{"formula": "AsSbS₃", "case": "2D slab", "xc": "HSE", "remark": "doubtful", "ionization energy [eV]": 6.1}
{"formula": "NiSbTe4", "sg": "P2/m", "case": "+0.8% biaxial strain in the (010) plane", "xc": "PBE+D3(BJ)", "volume [Å³/atom]": 26}
{"formula": "tetragonal TiHfN₂", "sg": "P4/mmm, No. 123", "xc": "PET-OMat-S (machine-learned potential)", "remark": "without LO-TO splitting", "top optical phonon [cm-1]": 533}
{"formula": "rhombohedral NbZrCSi", "sg": "R3m, No. 160", "xc": "rSCAN", "density of states within about 0.2 eV of the Fermi level [states/eV per atom]": 0.688, "mean Fermi velocity [10⁵ m/s]": 3.500}
{"formula": "orthorhombic V₂NbTaN₄", "sg": "Pmm2, No. 25", "case": "(001)-plane biaxial strain: +2%", "xc": "GGA-PBEsol", "longest distance from N to its first shell of neighbours [Å]": 2.186, "strain normal to the (001) plane [%]": -1.085}
{"formula": "rhombohedral GaBAsP", "sg": "R3m, No. 160", "case": "+1.5% [11̄00] uniaxial strain, lateral dimensions fixed", "xc": "DFT-LDA", "remark": "without LO-TO splitting", "top optical phonon [cm-1]": 721}
{"formula": "trigonal PtNa₂C₂", "sg": "P3̄m1, No. 164", "xc": "optB88-vdW", "mean electron mass [m_e]": 0.14}
{"formula": "CdGeCl₆", "case": "2D slab", "xc": "PBE+D3", "ionization energy [eV]": 7.7}
{"formula": "monoclinic Rb₄P₃Br₃", "sg": "Cm, No. 8", "xc": "GGA-PBE", "remark": "doubtful", "mean electron mass [m_e]": 1.39}
{"formula": "monoclinic AlB₄N₄P", "sg": "Cm, No. 8", "case": "at 5 gigapascals", "xc": "rev-vdW-DF2", "density [g/cm³]": 2.762, "mean distance to the nearest neighbour [Å]": 1.519, "shortest distance from N to its first shell of neighbours [Å]": 1.371, "longest distance from N to its first shell of neighbours [Å]": 1.580, "change in volume [%]": -16.02}
{"formula": "rhombohedral AlGaIn₂O₆", "sg": "R3, No. 146", "xc": "RPBE", "hole mass (harmonic mean over directions) [m_e]": 1.971}
{"formula": "orthorhombic tridymite (SiO₂)", "sg": "C222₁, No. 20", "case": "-3% uniaxial strain parallel to [010]", "xc": "PET-OMAD-S (machine-learned potential)", "energy relative to the unstrained cell [meV/atom]": 2.466, "uniaxial stress, positive in tension [GPa]": -1.501}
{"formula": "hexagonal MoP", "case": "(101̄0)-plane biaxial strain: -1%", "xc": "PET-OMAD-S (machine-learned potential)", "energy relative to the unstrained cell [meV/atom]": 3.570, "mean in-plane stress, positive in tension [GPa]": -3.996}
{"formula": "WC-type NbN", "sg": "P6̄m2, No. 187", "case": "constrained to the WN lattice", "xc": "GGA-PBE", "bulk modulus [GPa]": 395, "measured": "unstrained NbN (hexagonal epsilon-NbN, P63/mmc): bulk modulus 373.3 GPa (ceramic, 300 K, ultrasonic interferometry)"}
{"formula": "rhombohedral AlInNSb", "sg": "R3m, No. 160", "case": "(0001)-plane biaxial strain: -1%", "xc": "MACE-MPA-0 (machine-learned potential)", "energy relative to the unstrained cell [meV/atom]": 0.965, "mean in-plane stress, positive in tension [GPa]": -0.720}
{"formula": "tetragonal Fe₂Sr₂OS₂F₂", "sg": "I4/mmm, No. 139", "case": "+1% uniaxial strain parallel to [100]", "xc": "revTPSS", "density of states within about 0.2 eV of the Fermi level [states/eV per atom]": 0.319, "spin polarisation near the Fermi level [%]": -56.30, "largest spin moment on one atom [μB]": 3.469, "measured": "unstrained Fe2Sr2OS2F2 (I4/mmm): ordered moment 3.3 μB (for Fe, 12 K, neutron powder diffraction)"}